First-principles data

RaBaO4 [P21/m]; r2SCAN+rVV10; V/N 17.1 A^3/atom
Si [P-3m1]; DFT (r2SCAN); V/N 20.1 A^3/atom [experiment: volume 23.58 Å³/atom (diffraction)]
ZnGa6SnAs8 [F-43m]; r2SCAN+rVV10; V/N 23.1 A^3/atom
Nb4Sn3PbO12F4 [P1]; r2SCAN+rVV10; V/N 13.9 A^3/atom
Th2Ac2O7 [Fd-3m], treated as non-magnetic; DFT (r2SCAN); V/N 17.7 A^3/atom
SrSeO4 [P21/c]; DFT (r2SCAN); V/N 14.6 A^3/atom [experiment: volume 14.52 Å³/atom (diffraction)]
Ti7Sr8SiO24 [P4/m]; DFT (r2SCAN); V/N 11.7 A^3/atom
PtBaSi [Cmce]; DFT (r2SCAN); V/N 26.7 A^3/atom
In37Sc47Li6Cs6Te96 [P-3m1]; r2SCAN+rVV10; V/N 30.5 A^3/atom
Sc2GaAs [Cmcm]; DFT (r2SCAN); V/N 20.4 A^3/atom
Tb2BaO4 [P21/m]; DFT (r2SCAN); V/N 15.8 A^3/atom
ordered Hg0.5Cd0.5P2 [Pc]; r2SCAN+rVV10; V/N 22.9 A^3/atom
AgCsI2 [Cmcm]; r2SCAN+rVV10; V/N 39.8 A^3/atom
GaNa2IO6 [P21/c]; DFT (r2SCAN); V/N 10.6 A^3/atom
ZrSc2O5 [Cmcm]; DFT (r2SCAN); V/N 13.5 A^3/atom
monoclinic Mo3Eu2O12; r2SCAN+U; V/N 13.9 A^3/atom [experiment: volume 13.86 Å³/atom (300 K, diffraction)]
Ag8In8SbTe7S7At [P1]; HSEsol; V/N 28.9 A^3/atom
Pd17YSr6 [R3m]; DFT (r2SCAN); V/N 19.6 A^3/atom
Al3Rh2La [P6/mmm]; DFT (r2SCAN); V/N 18.1 A^3/atom
Y4AgSi3As2 [R-3m]; DFT (r2SCAN); V/N 21.9 A^3/atom
TaRhO4 [P2/c]; HSEsol; V/N 10.8 A^3/atom
Cu3Se [I-43d]; DFT (r2SCAN); V/N 14.7 A^3/atom
NbNaSe2 [P63/mmc]; r2SCAN+rVV10; V/N 20.1 A^3/atom [experiment: volume 20.10 Å³/atom (diffraction)]
ordered TiGe0.5Si1.5 [Amm2]; DFT (r2SCAN); V/N 14.7 A^3/atom
SnSiO3 [P2/c]; DFT (r2SCAN); V/N 13.3 A^3/atom
B33 NiHf; DFT (r2SCAN); V/N 16.0 A^3/atom
LiTiIrSn [F-43m]; r2SCAN+rVV10; V/N 15.3 A^3/atom
BeSiP2 [Pna21]; DFT (r2SCAN); V/N 16.7 A^3/atom
Pt8Na [P-3m1]; DFT (r2SCAN); V/N 15.3 A^3/atom
Sn5AlCd5Ag12GdTe12Se12 [C2]; r2SCAN+rVV10; V/N 29.6 A^3/atom
BeAu [P213]; DFT (r2SCAN); V/N 12.9 A^3/atom [experiment: volume 12.71 Å³/atom (diffraction)]
Ca4SiS2 [Cmmm]; DFT (r2SCAN); V/N 28.3 A^3/atom